KYF4 [I41/amd]
functional: PBE
mean atomic volume: 16 A^3/atom
experimental value: KYF4 (P32): volume 16.39 Å³/atom (293 K, diffraction)

Li$_2$AuF$_5$ [I4/mcm]
functional: HSE06
mean atomic volume: 15 A^3/atom

NiCrBr$_4$ [Pc]
functional: r2SCAN+U+rVV10
mean atomic volume: 25 A^3/atom

FeMo$_2$O$_7$ [C2/c]
functional: r2SCAN+U
mean atomic volume: 19 A^3/atom

Ba3Nb2W2O13 [I4/mmm], no spin
functional: r2SCAN
mean atomic volume: 14 A^3/atom

RbLuCl4 [P2/c]
functional: r2SCAN+rVV10
mean atomic volume: 31 A^3/atom

Gd3AuO6 [P-1]
functional: PBE
mean atomic volume: 14 A^3/atom
experimental value: volume 14.15 Å³/atom (diffraction)

YbC$_6$ [P6$_3$/mmc]
functional: r2SCAN
mean atomic volume: 10 A^3/atom

fluorite-type BaCl$_2$
functional: r2SCAN0
mean atomic volume: 33 A^3/atom
experimental value: volume 32.95 Å³/atom (diffraction)

Zr2ZnN [P63/mmc]
functional: r2SCAN+rVV10
mean atomic volume: 16 A^3/atom

Tl$_2$PbHfS$_4$ [P2/m]
functional: r2SCAN+rVV10
mean atomic volume: 25 A^3/atom
experimental value: Tl2PbHfS4 (C2/c): volume 25.19 Å³/atom (296 K, diffraction)

MnOF2 [Cmc21]
functional: r2SCAN+rVV10
mean atomic volume: 11 A^3/atom